Simulation summary

DFT (r2SCAN) predicts that Ta3VO10 [Pm] ((100) biaxial strain, ε = +0.75%) has a theoretical bandgap energy of 1.73 eV.
PET-OMat-S (machine-learned potential) predicts that RhPt [R-3m] has a V/N of 14.8 Å^3/atom.
DFT (LDA) gives ordered Si0.5Sn0.5 [P-3m1] (remark: without LO-TO splitting) a highest phonon wavenumber at q = 0 (without LO–TO splitting) of 394 1/cm.
DFT (PBE) gives NaW7 [P-4m2] (+3% biaxial strain in the (110) plane, other dimensions held) a DOS within ~0.2 eV of EF of 0.677 states/eV per atom and an average of the two in-plane principal stresses (tension taken as positive) of 12.53 GPa.
RPBE gives Pd3PtGe2Sn2 [Pm] a DOS at the Fermi level of 0.237 states/eV per atom.
rigid-ion Morse (force field) predicts that ordered Zr0.25Ti0.75O2 [C2/m] (at 12 GPa) has a V/N of 10.5 Å^3/atom.
MACE-MPA-0 (machine-learned potential) predicts that W2MoO9 [Cmmm] (+0.8% biaxial strain in the (100) plane) has a V/N of 15.8 Å^3/atom.
DFT (PBEsol) predicts that TeSO6 [R-3] (at 4.5 GPa) has a (V − V0)/V0 of -3.113 %.
SevenNet-l3i5+D3(BJ) (machine-learned potential) gives 1T-hafnium diselenide a V/N of 24.5 Å^3/atom.
r2SCAN+D3(BJ) gives MoSTe [R3m] ((0001) biaxial strain, ε = -0.8%) an a of 3.325 angstrom, a length of lattice vector c of 19.75 angstrom, a ρ of 6.737 g/cm3, a mean NN distance of 2.513 angstrom, a shortest Mo–X distance (X in the first shell) of 2.418 angstrom and a longest center-to-vertex distance in the Mo coordination polyhedron of 2.704 angstrom.
DFT (PBE) predicts that Ti2ZrMoSi4 [Pm] has a shortest Si–X distance (X in the first shell) of 2.400 angstrom and a longest center-to-vertex distance in the Si coordination polyhedron of 2.851 angstrom.
rev-vdW-DF2 predicts that PbSe [I4/mmm] has a V/N of 29.3 Å^3/atom. As measured, PbSe (Fm-3m) has a volume of 28.67 Å³/atom (298 K, diffraction).
HSE06@PBE predicts that AlF3 [Pm-3m] (+1% biaxial strain in the (001) plane) has a theoretical Eg (direct) of 10.74 eV. Measurements on unstrained AlF3 (R-3c) find a band gap of 11.0 eV (approximate value).
PBE+D3(BJ) predicts that ordered MgBr0.5Cl1.5 [C2/m] (remark: doubtful) has a hole conductivity effective mass (directional harmonic mean) of 1.323 m_e.
PBE0 predicts that Na3H6PO7 [R3] has a theoretical Eg (direct) of 7.246 eV.
CHGNet 0.3.0 (machine-learned potential) gives Hf3VO8 [C2/m] (+3% uniaxial strain along [010]) a V/N of 12.2 Å^3/atom.
DFT (PBEsol) gives MnFe2Al [I4/mmm] (at 12 GPa) a V/N of 10.4 Å^3/atom.
DFT (LDA) predicts that In2GaAlN4 [P3m1] (ordering with P3m1 symmetry, 10% of pairs unlike) (remark: doubtful: it includes the strain energy of another functional's geometry) has an E_rel (reference: P3m1 ordering, 40% unlike pairs) of 2.629 meV per atom.
DFT (r2SCAN) gives rutile TiO2 [P42/mnm] (-2.4% uniaxial strain along [001], other dimensions held) a total (electronic + ionic) dielectric constant of 155.5. In the lab, unstrained TiO2 (rutile, P42/mnm) shows a static permittivity of 114.
SevenNet-l3i5 (machine-learned potential) gives a free-standing 2D crystal of In2Te3 (indium(III) telluride) (biaxially strained in plane by -1%) a ΔE vs. the undeformed cell of 1.063 meV per atom and an average in-plane stress σ2D (+ tensile, − compressive) of -0.539 N/m.
DFT (PBEsol) predicts that a free-standing 2D crystal of SnSe2 (tin diselenide) (biaxially strained in plane by +6%) has an electron effective mass of 0.36 m_e.
PW91 predicts that wurtzite aluminum arsenide [P6_3mc] has a Debye temperature ΘD from the average sound velocity of 379.7 K. Measurements on AlAs (cubic, F-43m) find a Debye temperature of 417 K (300 K).
PET-OMat-S (machine-learned potential) gives InGa2Al2P5 [Imm2] ((010) biaxial strain, ε = -2.4%) a V/N of 21.2 Å^3/atom.
MACE-MPA-0 (machine-learned potential) gives BaPbZrNbO6 [Pmmm] a V/N of 14.7 Å^3/atom.
rVV10 predicts that ordered W0.75Mo0.25Te2 [P-6m2] has a K0 of 41 GPa.
DFT (LDA) gives AsSbSTe2 [R3m] a V/N of 25.7 Å^3/atom.
hybrid DFT (HSE06) predicts that wurtzite lanthanum nitride has a theoretical bandgap energy of 2.20 eV.
DFT (PBE) predicts that Fe2CoPtB2 [Fmm2] has a DOS within ~0.2 eV of EF of 0.843 states/eV per atom, a near-EF spin polarization of -40.97 % and a largest on-site spin moment of 1.988 μB.
optB88-vdW gives GeS (germanium monosulfide) [Fm-3m] (remark: doubtful: it includes the strain energy of another functional's geometry) a formation enthalpy of -0.38 eV atom⁻¹. In experiments on GeS (Pnma), the formation enthalpy is -69 kJ/mol (298 K).
DFT (PBE) gives SnSi2O6 [C2] a ⟨d⟩ from the Sn site to its 4 NNs of 1.947 angstrom.
PET-OMat-S (machine-learned potential) gives Ge7Se6Te [C2/m] a V/N of 23.4 Å^3/atom.
DFT (PBEsol) predicts that VMoGeSi3 [Amm2] has a formation enthalpy of -0.45 eV atom⁻¹.